- MnAu₈Cu₂ (C2/m), under biaxial strain of -1.5% in the (100) plane: DFT-PBEsol cell parameter a 14.41 Å, cell parameter along the b axis 3.976 Å, lattice parameter c 6.287 Å, mass per unit volume 16.89 g cm⁻³, average nearest-neighbour interatomic distance 2.728 Å, shortest Au nearest-neighbour distance 2.677 Å
- Sc₃TaCo₄ (P4/mmm), under biaxial strain of -1% in the (001) plane: DFT (r2SCAN) cell parameter a 3.043 Å, lattice parameter c 12.73 Å, mass per unit volume 7.769 g cm⁻³, average nearest-neighbour interatomic distance 2.623 Å, shortest Ta nearest-neighbour distance 2.558 Å, d_max from Ta to its first coordination shell 2.558 Å
- K₂NaTa₃O₉ (P-3m1): hybrid DFT (HSE06) cell parameter a 5.619 Å, lattice parameter c 6.878 Å, mass per unit volume 6.958 g cm⁻³, average nearest-neighbour interatomic distance 2.149 Å, shortest Ta nearest-neighbour distance 1.983 Å, d_max from Ta to its first coordination shell 1.989 Å
- BaAg₂SnSe₃Te (P1): DFT (r2SCAN) cell parameter a 6.737 Å, cell parameter along the b axis 6.765 Å, lattice parameter c 6.894 Å, mass per unit volume 5.760 g cm⁻³, average nearest-neighbour interatomic distance 2.682 Å, shortest Te nearest-neighbour distance 2.680 Å
- MnFe3Al2 (Cmmm), at 2 GPa: DFT-PBEsol cell parameter a 3.994 Å, cell parameter along the b axis 11.92 Å, lattice parameter c 2.790 Å, mass per unit volume 6.910 g cm⁻³, average nearest-neighbour interatomic distance 2.400 Å, shortest Mn nearest-neighbour distance 2.372 Å
- C₁₂H₁₂Br₂Cl₂CuN₂ (P-1): HSE06+D3 cell parameter a 6.167 Å, cell parameter along the b axis 7.420 Å, lattice parameter c 9.536 Å, mass per unit volume 2.081 g cm⁻³, average nearest-neighbour interatomic distance 1.293 Å, shortest H nearest-neighbour distance 1.084 Å; vs expt.: a = 6.095, b = 7.472, c = 9.565 Å (single crystal, 111 K, single-crystal X-ray diffraction, on the paper's own axes)
- C12H12Br4CuN2 (P-1), +1.6% biaxial strain in the (100) plane: r2SCAN+D3(BJ) cell parameter a 6.703 Å, cell parameter along the b axis 7.614 Å, lattice parameter c 8.558 Å, mass per unit volume 2.486 g cm⁻³, average nearest-neighbour interatomic distance 1.313 Å, shortest Cu nearest-neighbour distance 2.416 Å; vs expt.: C12H12Br4CuN2 (P-1): a = 6.244, b = 7.459, c = 9.59 Å (single crystal, 120 K, single-crystal X-ray diffraction, on the paper's own axes)
- Cu₂ZnSiS₂Se₂ (Fmm2), external pressure of 8 GPa: hybrid DFT (HSE06) cell parameter a 7.330 Å, cell parameter along the b axis 7.493 Å, lattice parameter c 10.56 Å, mass per unit volume 5.068 g cm⁻³, average nearest-neighbour interatomic distance 2.199 Å, shortest Zn nearest-neighbour distance 2.320 Å
- AlBN₂ (Pmm2), external pressure of 2 GPa: r2SCAN+rVV10 cell parameter a 2.746 Å, cell parameter along the b axis 5.988 Å, lattice parameter c 4.987 Å, mass per unit volume 2.666 g cm⁻³, average nearest-neighbour interatomic distance 1.531 Å, shortest Al nearest-neighbour distance 1.723 Å
- Pd₂Sn₃ (P6₃/mmc): DFT (r2SCAN) cell parameter a 4.351 Å, lattice parameter c 13.13 Å, mass per unit volume 8.781 g cm⁻³, average nearest-neighbour interatomic distance 2.732 Å, shortest Sn nearest-neighbour distance 2.699 Å, d_max from Sn to its first coordination shell 3.453 Å
- Y3AlO6 (R3), at 12 GPa: DFT-PBEsol cell parameter a 5.452 Å, lattice parameter c 13.48 Å, mass per unit volume 5.593 g cm⁻³, average nearest-neighbour interatomic distance 1.979 Å, shortest Al nearest-neighbour distance 1.886 Å, d_max from Al to its first coordination shell 1.919 Å
- TlNbF₈ (Amm2): hybrid DFT (HSE06) cell parameter a 7.189 Å, cell parameter along the b axis 6.508 Å, lattice parameter c 5.970 Å, mass per unit volume 5.342 g cm⁻³, average nearest-neighbour interatomic distance 1.986 Å
- AgZn₂GaS₄ (Fmm2): hybrid DFT (HSE06) cell parameter a 7.890 Å, cell parameter along the b axis 7.890 Å, lattice parameter c 10.68 Å, mass per unit volume 4.361 g cm⁻³, average nearest-neighbour interatomic distance 2.334 Å
- ordered Sr₀.₂₅Ca₀.₇₅Cu (P3m1): DFT (r2SCAN) cell parameter a 4.188 Å, lattice parameter c 14.53 Å, mass per unit volume 3.477 g cm⁻³, average nearest-neighbour interatomic distance 2.743 Å
- CaMgTeSO8 (P3m1): DFT (r2SCAN) cell parameter a 5.429 Å, lattice parameter c 6.542 Å, mass per unit volume 3.501 g cm⁻³, average nearest-neighbour interatomic distance 1.734 Å
- alpha-Mg₂C₃: hybrid DFT (HSE06) cell parameter a 5.266 Å, cell parameter along the b axis 6.395 Å, lattice parameter c 3.717 Å, mass per unit volume 2.246 g cm⁻³, average nearest-neighbour interatomic distance 1.668 Å; vs expt.: a = 5.279 Å (powder X-ray diffraction, on the paper's own axes), density = 2.204 g/cm³ (X-ray)